Computed values

r2SCAN gives trigonal CuTiS2 (P3m1) a largest atom-resolved magnetic moment of 0.78 μ_B, a μ0M of 0.17 T, a Fermi-level spin polarization magnitude of 100 % and an energy change from FM to the most stable non-FM ordering of 6.5 meV per magnetic atom. r2SCAN predicts that tetragonal diiron boride (I4/mcm) has a largest atom-resolved magnetic moment of 2.45 μ_B, a μ0M of 1.97 T, a Fermi-level spin polarization magnitude of 58 % and an energy change from FM to the most stable non-FM ordering of 164 meV per magnetic atom. Experimentally, Fe2B (I4/mcm) has an ordered moment of 1.9 μB (tetragonal CuAl2-type, for Fe) and a saturation magnetisation of 1.51 T (293 K).